{"formula": "chalcopyrite CdSiAs2", "sg": "I-42d", "case": "+3% biaxial strain parallel to (001)", "xc": "PBE+D3(BJ)", "atomic volume [Å3/atom]": 24.5}
{"formula": "orthorhombic CuAgCr2Ti2S8", "sg": "Imm2", "case": "uniaxial [100] strain of +1%", "xc": "CHGNet 0.3.0 (machine-learned potential)", "atomic volume [Å3/atom]": 18.5}
{"formula": "orthorhombic TiW", "sg": "Pmmn", "xc": "PET-MAD-S 1.6 (machine-learned potential)", "atomic volume [Å3/atom]": 16.4}
{"formula": "orthorhombic CoAgCu", "sg": "Imm2", "case": "pressurized to 3 GPa", "xc": "EAM (force field)", "atomic volume [Å3/atom]": 13.4}
{"formula": "YNbO4", "sg": "Cmmm", "xc": "SevenNet-0 (machine-learned potential)", "atomic volume [Å3/atom]": 13.8, "measured": "YNbO4 (C2/c): volume 12.36 Å³/atom (diffraction)"}
{"formula": "tetragonal GdCr4Al8", "sg": "I4/mmm", "xc": "PBE+U", "atomic volume [Å3/atom]": 15.6}
{"formula": "trigonal Hf2TiN3", "sg": "P-3m1", "case": "-4.5% biaxial strain parallel to (0001)", "xc": "DFT (PBEsol)", "atomic volume [Å3/atom]": 10.2}
{"formula": "A-type La2O3", "case": "-1.5% biaxial strain parallel to (11-20)", "xc": "MACE-MPA-0 (machine-learned potential)", "atomic volume [Å3/atom]": 16.3, "measured": "unstrained La2O3 (Ia-3): volume 18.62 Å³/atom (diffraction)"}
{"formula": "hexagonal Al2InGaO6", "sg": "P-6m2", "xc": "MACE-MPA-0 (machine-learned potential)", "atomic volume [Å3/atom]": 11.2}
{"formula": "cubic AgIn5Se8", "sg": "F-43m", "xc": "PET-OMAD-S (machine-learned potential)", "atomic volume [Å3/atom]": 26.0, "measured": "AgIn5Se8 (P-42m): volume 27.86 Å³/atom (diffraction)"}
{"formula": "GeSi3O8", "sg": "Immm", "case": "+0.75% biaxial strain in the (001) plane", "xc": "DFT (PBEsol)", "atomic volume [Å3/atom]": 8.4}
{"formula": "monoclinic ScTaO4", "sg": "Pc", "case": "+1% biaxial strain parallel to (010)", "xc": "SevenNet-0 (machine-learned potential)", "atomic volume [Å3/atom]": 11.3}
{"formula": "rhombohedral YSc4N5", "sg": "R-3m", "case": "+0.8% biaxial strain parallel to (10-10)", "xc": "DFT (PBEsol)", "atomic volume [Å3/atom]": 11.9}
{"formula": "InAl2GaAs3Sb", "sg": "Cm", "case": "Cm order with 46% unlike pairs", "xc": "PET-MAD-S 1.6 (machine-learned potential)", "atomic volume [Å3/atom]": 25.8}
{"formula": "tetragonal Sc2Ru3Cu3C2", "sg": "P-4m2", "xc": "DFT (r2SCAN)", "atomic volume [Å3/atom]": 12.9}
{"formula": "rock-salt HfN", "sg": "Fm-3m", "xc": "optB88-vdW", "atomic volume [Å3/atom]": 11.5, "measured": "volume 11.53 Å³/atom (diffraction)"}
{"formula": "hcp Ru", "case": "+0.75% biaxial strain parallel to (10-10)", "xc": "PET-OMAD-S (machine-learned potential)", "atomic volume [Å3/atom]": 13.4, "measured": "unstrained Ru (P63/mmc): volume 13.55 Å³/atom (diffraction)"}
{"formula": "monoclinic ordered Ga1.5Al0.5O3", "sg": "Cm", "case": "uniaxial [010] strain of -2.4%", "xc": "GFN1-xTB (tight binding)", "atomic volume [Å3/atom]": 11.0}
{"formula": "monoclinic ordered AlP0.5As0.5", "sg": "Pm", "xc": "GFN1-xTB (tight binding)", "atomic volume [Å3/atom]": 21.5}
{"formula": "YCuOS", "sg": "Pmm2", "case": "at 5 GPa", "xc": "DFT (PBE)", "atomic volume [Å3/atom]": 16.5}
{"formula": "monoclinic IrPtGeSi", "sg": "Pm", "case": "+3% biaxial strain parallel to (001)", "xc": "PET-OMAD-S (machine-learned potential)", "atomic volume [Å3/atom]": 15.5}
{"formula": "Ti4ZnGeC2", "sg": "P-6m2", "case": "+2% biaxial strain in the (10-10) plane", "xc": "DFT (PBE)", "atomic volume [Å3/atom]": 14.1}
{"formula": "cubic Co3Fe", "sg": "Pm-3m", "xc": "DFT (PBEsol)", "atomic volume [Å3/atom]": 10.6}
{"formula": "NaKCl2", "sg": "P4/mmm", "xc": "DFT (PBE)", "atomic volume [Å3/atom]": 28.3}
{"formula": "monoclinic ordered Mg0.4Zn0.6O", "sg": "Cm", "case": "-0.5% biaxial strain parallel to (001)", "xc": "SevenNet-0 (machine-learned potential)", "atomic volume [Å3/atom]": 12.3}
{"formula": "monoclinic Pd2TeSeS2", "sg": "P2_1", "xc": "rVV10", "atomic volume [Å3/atom]": 22.7}
{"formula": "MgI2", "sg": "R-3m", "case": "+3% biaxial strain in the (0001) plane", "xc": "PBE+D3(BJ)", "atomic volume [Å3/atom]": 35.1, "measured": "unstrained MgI2 (P-3m1): volume 34.18 Å³/atom (150 K, diffraction)"}
{"formula": "tetragonal ordered Hf0.25Ti0.75O2", "sg": "P-4m2", "xc": "revPBE", "atomic volume [Å3/atom]": 10.8}
{"formula": "monoclinic Mg6ZnO7", "sg": "C2/m", "case": "+0.5% biaxial strain parallel to (100)", "xc": "rigid-ion Morse (force field)", "atomic volume [Å3/atom]": 9.5}
{"formula": "orthorhombic TaNbO5", "sg": "Cmcm", "case": "pressurized to 2 GPa", "xc": "SevenNet-0 (machine-learned potential)", "atomic volume [Å3/atom]": 19.2}
{"formula": "TiGe3O8", "sg": "C2/m", "xc": "PET-OMAD-S+D3(BJ) (machine-learned potential)", "atomic volume [Å3/atom]": 9.5}
{"formula": "Zr6C5N", "sg": "C2/m", "xc": "DFT (r2SCAN)", "atomic volume [Å3/atom]": 12.9}